{"formula": "MgTaSn", "sg": "P4/nmm", "xc": "DFT-r2SCAN", "average volume per atom [Å^3/atom]": 21.0}
{"formula": "Na6HgCl8", "sg": "Fm-3m", "xc": "DFT-r2SCAN", "average volume per atom [Å^3/atom]": 23.6}
{"formula": "Ca5Co2Nb4O18", "sg": "Pc", "xc": "r2SCAN+U", "average volume per atom [Å^3/atom]": 11.6}
{"formula": "MgVO(PO4)", "sg": "P-1", "xc": "r2SCAN+U", "average volume per atom [Å^3/atom]": 11.2}
{"formula": "antifluorite Be2B", "sg": "Fm-3m", "xc": "DFT-r2SCAN", "average volume per atom [Å^3/atom]": 8.0, "measured": "volume 8.49 Å³/atom (diffraction)"}
{"formula": "Mo3Nb5", "sg": "P4/mmm, tetragonal", "xc": "DFT-r2SCAN", "average volume per atom [Å^3/atom]": 17.0}
{"formula": "vanadium pentoxide", "sg": "P1, triclinic", "xc": "r2SCAN+rVV10", "average volume per atom [Å^3/atom]": 13.2, "measured": "V2O5 (Pmmn): volume 12.80 Å³/atom (292 K, diffraction)"}
{"formula": "SnTl2TeS5", "sg": "Cmc2_1, orthorhombic", "xc": "r2SCAN+rVV10", "average volume per atom [Å^3/atom]": 26.5}
{"formula": "NiAgTe2", "sg": "R-3m, rhombohedral", "xc": "DFT-r2SCAN", "average volume per atom [Å^3/atom]": 21.8}
{"formula": "Zn5AuPt2", "sg": "I4/mmm, tetragonal", "xc": "DFT-r2SCAN", "average volume per atom [Å^3/atom]": 14.6}
{"formula": "Al3Pd12Hf", "sg": "P4/mmm, tetragonal", "xc": "DFT-r2SCAN", "average volume per atom [Å^3/atom]": 14.8}
{"formula": "ZnCuRhHf", "sg": "I-4m2, tetragonal", "xc": "DFT-r2SCAN", "average volume per atom [Å^3/atom]": 14.8}
{"formula": "Cd2La2AsPO2", "sg": "P4mm, tetragonal", "xc": "DFT-r2SCAN", "average volume per atom [Å^3/atom]": 20.4}
{"formula": "C7H11N3O2S", "sg": "P-1", "xc": "r2SCAN+rVV10", "average volume per atom [Å^3/atom]": 8.9, "measured": "volume 9.66 Å³/atom (298 K, diffraction)"}
{"formula": "In2Y", "sg": "Imma, orthorhombic", "xc": "DFT-r2SCAN", "average volume per atom [Å^3/atom]": 25.6}
{"formula": "Pt2Mn", "sg": "Cmcm, orthorhombic", "xc": "DFT-r2SCAN", "average volume per atom [Å^3/atom]": 15.0}
{"formula": "MnSO4Cl", "sg": "C2/c, monoclinic", "xc": "r2SCAN+U", "average volume per atom [Å^3/atom]": 14.2}
{"formula": "V3RhS8", "sg": "C2, monoclinic", "xc": "r2SCAN+rVV10", "average volume per atom [Å^3/atom]": 18.3}
{"formula": "LiFr2SbCl6", "sg": "Fm-3m, cubic", "xc": "r2SCAN+rVV10", "average volume per atom [Å^3/atom]": 28.9}
{"formula": "Co8Hf3Mg", "sg": "P3m1, trigonal", "xc": "DFT-r2SCAN", "average volume per atom [Å^3/atom]": 13.5}
{"formula": "NiLa5Ge2", "sg": "Pbam, orthorhombic", "xc": "DFT-r2SCAN", "average volume per atom [Å^3/atom]": 28.9}
{"formula": "ZnIr5Y2B2", "sg": "P4/mbm, tetragonal", "xc": "DFT-r2SCAN", "average volume per atom [Å^3/atom]": 14.3}
{"formula": "WBa3O5I2", "sg": "Cmcm, orthorhombic", "xc": "DFT-r2SCAN", "average volume per atom [Å^3/atom]": 24.4}
{"formula": "AgSeF5", "sg": "Pnma", "xc": "r2SCAN+rVV10", "average volume per atom [Å^3/atom]": 13.5}
{"formula": "Pd12Bi3Sb", "sg": "P4/mmm", "xc": "DFT-r2SCAN", "average volume per atom [Å^3/atom]": 17.0}
{"formula": "MnCu6Al", "sg": "P-6m2", "xc": "DFT-r2SCAN", "average volume per atom [Å^3/atom]": 12.2}
{"formula": "tin(II) carbonate", "sg": "Pnma, orthorhombic", "xc": "DFT-r2SCAN", "average volume per atom [Å^3/atom]": 14.1}
{"formula": "Pd4Mg4Y3", "sg": "Immm, orthorhombic", "xc": "DFT-r2SCAN", "average volume per atom [Å^3/atom]": 21.1}
{"formula": "BaYCuCoO5", "sg": "P4/nmm", "xc": "r2SCAN+U", "average volume per atom [Å^3/atom]": 12.6}
{"formula": "La6Ge2SbSe3", "sg": "C2/m, monoclinic", "xc": "r2SCAN+rVV10", "average volume per atom [Å^3/atom]": 30.4}
{"formula": "InFeZn3O6", "sg": "R3m, rhombohedral", "xc": "r2SCAN+U", "average volume per atom [Å^3/atom]": 11.9}
{"formula": "HfSiP", "sg": "P4/nmm, tetragonal", "xc": "DFT-r2SCAN", "average volume per atom [Å^3/atom]": 16.7}